Simulation summary

compound	space group	case	functional	remark	result	lab value
Cu2GeTe3 (copper germanium telluride)	Imm2	under biaxial strain of +1% in the (100) plane	DFT (PBEsol)	-	lattice parameter a 4.232 angstrom; b-axis lattice constant 12.69 angstrom; unit cell dimension c 5.924 angstrom; density 6.083 g/cm3; ⟨dNN⟩ 2.553 angstrom; shortest Ge–X distance (X in the first shell) 2.631 angstrom	Cu2GeTe3 (Imm2): a = 4.212 Å (X-ray powder diffraction, on the paper's own axes); unstrained Cu2GeTe3 (tetragonal): density = 5.95 g/cm³
Lu2Si2O7 (lutetium pyrosilicate)	Fd-3m	using the Lu2Ti2O7 cell parameters	DFT (PBEsol)	-	lowest zone-center optical phonon frequency (negative if imaginary) -51.04 cm^-1; average high-frequency dielectric constant 4.259; orientationally averaged refractive index in the long-wavelength limit 2.064; extraordinary minus ordinary refractive index 0.000	Lu2Si2O7 (C2/m): refractive index = 1.74 (Ce-doped)
TaMoS3Se	P3m1	-	PBE+D3(BJ)	-	cell volume per atom 18.7 Å³/atom	-
L10-ordered MnGa	-	FM ordering	TPSS	-	D(E) averaged from about 0.4 eV below to about 0.4 eV above EF 0.480 states/eV per atom; spin polarization around the Fermi energy -29.74 %; max. atomic spin moment ms 2.508 μB	-
TiSnSe4	-	atomically thin sheet, -1% in-plane biaxial strain	PET-OMat-S (machine-learned potential)	-	E(ε) − E(0) 1.760 meV atom⁻¹; average in-plane stress (tensile positive) -0.712 N/m	-
In4PAs3	I-42m	-	DFT (PBEsol)	-	cell volume per atom 27.3 Å³/atom	-
rutile VO2	P42/mnm	at 6 GPa	DFT (PBEsol)	-	D(E) averaged from about 0.2 eV below to about 0.2 eV above EF 0.499 states/eV per atom; spin polarization around the Fermi energy 77.56 %; max. atomic spin moment ms 0.965 μB	-
YInAl2N4	C2/m	-	WC	doubtful	harmonic average of the effective mass of holes over crystal directions 1.003 m0	-
RbBr (rubidium bromide)	Pm-3m	using the CsBr cell parameters	HSE06@PBE	-	computed VBM–CBM gap 4.73 eV	unstrained RbBr (rocksalt, Fm-3m): band gap = 7.4 eV
ordered In0.5Ga0.5N	P3m1	-	DFT (LDA)	-	B0 167 GPa	-
ordered AlP0.75Sb0.25	R3m	-2% uniaxial deformation along [0001]	GFN1-xTB (tight binding)	-	E(ε) − E(0) 3.272 meV atom⁻¹; axial stress under uniaxial loading (tensile positive) -2.326 GPa	-
Ni2PAsS2	P2_1	under biaxial strain of +2% in the (001) plane	DFT (PBE)	-	lattice parameter a 5.741 angstrom; b-axis lattice constant 5.745 angstrom; unit cell dimension c 5.571 angstrom; density 5.195 g/cm3; ⟨dNN⟩ 2.262 angstrom; shortest As–X distance (X in the first shell) 2.315 angstrom	-